DFT results

Compound & Space group & Case & Theory & Remark & Work function [eV] & measured \\
\hline
Rh & Fm-3m & (132) surface, unreconstructed, vicinal to (111) & RPBE on rescaled PBEsol geometries & not checked against measurements & 4.52 & Rh (fcc, Fm-3m): work function 4.8 eV (photoelectric) \\
orthorhombic HfSi & Pnma & (111) face, outer planes as cut: Hf/Hf/Si/Hf at depths of 0.0/0.3/0.6/0.7 Å, axes: 6.9 × 3.8 × 5.2 Å & r2SCAN+rVV10//rev-vdW-DF2 & not checked against measurements & 3.50 & - \\
WSi2 & - & (3 2 -1) surface, C11b structure, unreconstructed, vicinal to (110), lowest-energy edge termination in PBEsol at midway chemical potentials, whose least coordinated atom is Si with 5 neighbours, stoichiometric & LDA on rescaled PBEsol geometries & not checked against measurements & 4.69 & - \\
TiN & Fm-3m & (223) surface, unreconstructed, vicinal to N-ended (111), lowest-energy edge termination in PBEsol at midway chemical potentials, whose least coordinated atom is N with 3 neighbours, with 0.33 fewer N atoms per period than the crystal and its terraces would have & r2SCAN+rVV10 on rescaled PBEsol geometries & not checked against measurements & 6.07 & TiN (Fm-3m): work function 4.6 eV \\
orthorhombic IrSi & Pnma & (201) face, outer planes as cut: Si/Ir/IrSi/IrSi at depths of 0.0/0.4/0.6/1.6 Å, axes: 5.6 × 3.3 × 6.3 Å & RPBE//rev-vdW-DF2 & not checked against measurements & 4.64 & IrSi (Pnma): work function 5.08 eV (photoemission in UHV) \\
NiSi2 & - & (223) face, fluorite structure, unreconstructed, vicinal to (111), terraces terminated by a complete Si-Ni-Si trilayer, second most stable edge termination in PBEsol at mid-range chemical potentials, lowest-coordinated atom 5-fold Si, Si excess of 1 per period relative to bulk plus terraces & RPBE on rescaled PBEsol geometries & not checked against measurements & 4.55 & - \\
cubic Ir & Fm-3m & (211) face, slab thickness 15.7 Å, relaxed 1×1 surface cell, interlayer spacing at the cut 0.78 Å & DFT-r2SCAN & - & 5.29 & Ir (fcc, Fm-3m): work function 5.3 eV (polycrystal) \\
NiAl & Pm-3m & (6 -1 1) surface, unreconstructed, vicinal to Al-ended (100), third lowest-energy edge termination in PBEsol at midway chemical potentials, whose least coordinated atom is Al with 4 neighbours, with 1 more Al atom per period than the crystal and its terraces would have & r2SCAN+rVV10 on rescaled PBEsol geometries & not checked against measurements; run without spin, though a magnetic state lies lower & 4.23 & - \\